Compound; Space group; Case; lab value; Functional; Remark; Result
ZrGeSiO6; P2; at p = 10 GPa; -; DFT-r2SCAN; -; "cell length a 5.097 Å; lattice constant b 6.123 Å; cell length c 5.401 Å; density ρ 3.241 g cm⁻³; mean distance to the closest neighbouring atom 1.662 Å; minimum distance from O to its nearest neighbors 1.583 Å"
TaNbN2; P-3m1; -; -; DFT-PBE; -; computed Eg 0.0 eV
Sn2Pt2S7Se; P3m1; (0001)-plane biaxial strain: -1.5%; -; GLLB-SC; -; computed direct gap Eg,dir 1.891 eV
KLaRuO4; I4mm; +4.5% biaxial strain in the (001) plane; -; SevenNet-0 (machine-learned potential); -; "energy relative to the unstrained structure 21.46 meV per atom; average in-plane stress (tensile positive) 4.747 GPa"
Mn19Fe4C6; Imm2; -; -; DFT-PBE; -; net magnetization 0.5 μB per atom
PbRuO3; Pm-3m; in the BaRuO3 lattice; -; DFT-r2SCAN; -; "total DOS at the Fermi energy 0.261 states/eV per atom; electron spin polarization in an energy window around EF -59.74 %; largest atomic spin magnetic moment 1.311 Bohr magnetons"
GaAl3O6; R-3; +1.5% [0001] uniaxial strain; -; CHGNet 0.3.0 (machine-learned potential); -; "energy relative to the unstrained structure 1.459 meV per atom; axial stress under uniaxial loading (tensile positive) 3.435 GPa"
Pb4Hf2V2O13; Imm2; -; -; PBE+U; -; E_f -2.5 eV atom⁻¹
Mg2Cd2SSeTe2; Pmm2; -0.5% biaxial strain in the (001) plane; -; DFT-r2SCAN; -; electron effective mass 0.18 mₑ
half-Heusler TiPtGe; -; (111)-plane biaxial strain: +1%; -; DFT-r2SCAN; without LO-TO splitting; highest phonon wavenumber at q = 0 (without LO–TO splitting) 246 cm-1
Na5MnO5; C2/c; FM state; -; DFT-PBEsol; -; "cell length a 6.112 Å; lattice constant b 10.04 Å; cell length c 9.723 Å; density ρ 2.914 g cm⁻³; mean distance to the closest neighbouring atom 1.997 Å; β (conventional cell) 107.4 degrees"
BaSrZrPbO6; Pmm2; -; -; DFT-r2SCAN; -; electron effective mass 0.32 mₑ
Fe2AsI; -; two-dimensional crystal, uniaxial strain εyy = +0.5%, y in-plane and ⊥ shortest lattice vector; -; DFT-PBE; doubtful; E_vac − EF 5.2 eV
La2NiZnSb4; P-4m2; -1.6% biaxial strain in the (110) plane; -; DFT-PBEsol; -; relative change in the (110) interplanar spacing 1.267 %
SnPtS2Se2; -; sheet; -; rVV10; -; computed Eg 0.9 eV
MnFe2CoNi2; P2/m; -0.8% uniaxial strain along [010]; -; DFT-PBE; -; "cell length a 4.181 Å; lattice constant b 2.739 Å; cell length c 6.252 Å; density ρ 8.135 g cm⁻³; mean distance to the closest neighbouring atom 2.459 Å; minimum distance from Co to its nearest neighbors 2.482 Å"
Sc4InN5; R-3m; -; -; optB86b-vdW; -; harmonic mean of the directional hole effective masses 0.397 mₑ
anatase HfO2; I41/amd; -; HfO2 (amorphous): band gap = 5.7 eV (electron energy loss spectroscopy); DFT-PBEsol; -; computed Eg 4.5 eV
1T-PtSe2; P-3m1; (0001)-plane biaxial strain: -3%; unstrained PtSe2 (P-3m1): volume = 20.18 Å³/atom (diffraction); DFT (LDA); -; V/N 19 Å^3/atom
NbCoTe2; -; sheet; -; DFT-PBEsol; -; E_vac − EF 4.4 eV
Hf2GeSiO8; I-4; -; -; MACE-MPA-0 (machine-learned potential); -; compression modulus 223 GPa
MgZn3O4; P3m1; at p = 3 GPa; -; DFT-PBEsol; -; "cell length a 3.229 Å; cell length c 20.59 Å; density ρ 5.081 g cm⁻³; mean distance to the closest neighbouring atom 1.960 Å; minimum distance from Mg to its nearest neighbors 1.946 Å; distance from magnesium to the furthest atom in its first coordination sphere 1.968 Å"
C14 HfAl2; P63/mmc; (0001)-plane biaxial strain: +2%; -; DFT-r2SCAN; -; relative change in the (0001) interplanar spacing -1.022 %
ZnSnO3; R3c; (0001)-plane biaxial strain: -2.4%; unstrained ZnSnO3 (R3c): band gap = 3.4 eV; PW91; -; computed direct gap Eg,dir 1.167 eV
B2NP; P-6m2; -; -; DFT (LDA); -; lowest ω_opt(Γ) (< 0 if imaginary) -230.0 cm-1
double perovskite Ba2YNbO6; -; +3.6% [110]/[001] shear strain; unstrained Ba2YNbO6 (Fm-3m): band gap = 3.8 eV (powder, diffuse reflectance); HSE06@PBE; -; computed direct gap Eg,dir 4.774 eV
YRu2P2; I4/mmm; -; -; PET-OMat-S (machine-learned potential); -; E_f -1.0 eV atom⁻¹
TaGa; P4/mmm; -; -; DFT-PBE; -; "N(E) within ~0.2 eV of EF 0.423 states/eV per atom; average Fermi velocity 6.254 10⁵ m/s"
Ru3Cu2NiAl6; Cmmm; -; -; DFT-r2SCAN; -; "density ρ 6.960 g cm⁻³; mean distance to the closest neighbouring atom 2.540 Å; cell length a 4.278 Å; lattice constant b 12.84 Å; cell length c 5.656 Å; Cu-site bond length averaged over the 14 nearest neighbours 2.749 Å"
SnPb2SeTe2; Imm2; -; -; SevenNet-0 (machine-learned potential); -; compression modulus 34 GPa
3C-SiC; F-43m; at p = 2.5 GPa; SiC (3C, F-43m) at ambient pressure: static permittivity = 9.75; DFT-PBE; -; static k value 10
SnGe7; P3m1; -; -; vdW-DF2; -; E_f 0.0 eV atom⁻¹